Q: What does DFT-PBEsol give for cubic Zr2WAu (Fm-3m)?
A: The V/N is 18.6 A^3/atom.

Q: What does N12 give for tetragonal Ni6AlAs (P4/mmm)?
A: The V/N is 10.9 A^3/atom.

Task: estimate the DFT-r2SCAN result for Ca4TiSiO8 (Cmmm) (remark: doubtful: the cell and its end members may not have kept one structure).
Answer: alloy formation enthalpy from the I4/mmm parent compounds Ca2SiO4 and Ca2TiO4 -21.51 meV per atom

Q: What does DFT (LDA) give for orthorhombic TaPd2 (Immm) (-2.25% biaxial strain parallel to (100))?
A: The V/N is 14.6 A^3/atom.
In the lab, unstrained TaPd2 (Immm) shows a volume of 15.36 Å³/atom (diffraction).

Task: estimate the DFT-HSE06 result for tetragonal ScHfO (P4/nmm).
Answer: stiffness matrix element C33 157.6 GPa, stiffness matrix element C44 102.2 GPa, ν_H 0.262, aggregate compressional wave velocity V_P 5.251 km s⁻¹, transverse sound velocity v_t of the polycrystalline aggregate 2.982 km s⁻¹ and Debye temperature from elastic constants 400.6 K

Q: What does DFT-PBEsol give for rhombohedral CGe2Si5 (R3m)?
A: The V/N is 18.1 A^3/atom.

Task: estimate the DFT-PBEsol result for trigonal Ga2BP3 (P3m1).
Answer: stiffness matrix element C13 48.35 GPa, stiffness matrix element C33 240.1 GPa, stiffness matrix element C44 59.79 GPa, ν_H 0.232, empirical Vickers hardness estimate 9.897 GPa and aggregate compressional wave velocity V_P 6.917 km s⁻¹

Q: What does DFT-HSE06 give for cubic TiRuIrAl (F-43m)?
A: The enthalpy of formation is -1.27 eV per atom.

Task: estimate the MS2 result for cubic CoMgSb (F-43m).
Answer: N(E) within ~0.2 eV of E_F 0.847 states/eV per atom and Fermi velocity averaged over the Fermi surface 4.696 10⁵ m/s

Task: estimate the DFT-PBEsol result for monoclinic CdZn5STe2Se3 (Cm).
Answer: enthalpy of formation -0.56 eV per atom

Q: What does SevenNet-l3i5+D3(BJ) (machine-learned potential) give for tetragonal K2TlPO4 (I-42m)?
A: The V/N is 17.9 A^3/atom.

Task: estimate the MS-PBEl result for hexagonal Ti3Mo3Ge2Si (P-62m).
Answer: enthalpy of formation -0.54 eV per atom

Task: estimate the SCAN result for monoclinic NiCuAg3 (Cm) (remark: doubtful: it includes the strain energy of another functional's geometry).
Answer: alloy formation enthalpy from the I4/m parent compounds NiCu4 and NiAg4 59.25 meV per atom

Task: estimate the HISS result for NiAs-type PtSn (P6_3/mmc) (+1.5% biaxial strain parallel to (0001)).
Answer: N(E) within ~0.2 eV of E_F 0.291 states/eV per atom, Fermi velocity averaged over the Fermi surface 13.17 10⁵ m/s, strain energy E_s 8.352 meV per atom and average in-plane stress (tensile positive) 4.463 GPa

Task: estimate the DFT-r2SCAN result for orthorhombic HfZrPd3Ag (Imm2).
Answer: N(E) within ~0.4 eV of E_F 0.389 states/eV per atom, ω_max(Γ) of the simulation cell 192.7 cm-1 and alloy formation enthalpy from the P4mm parent compounds Hf2Pd3Ag and Zr2Pd3Ag 0.619 meV per atom

Q: What does PET-MAD-S 1.6 (machine-learned potential) give for K2NaIrH6 (Fm-3m) (-0.8% biaxial strain in the (110) plane)?
A: The V/N is 12.9 A^3/atom.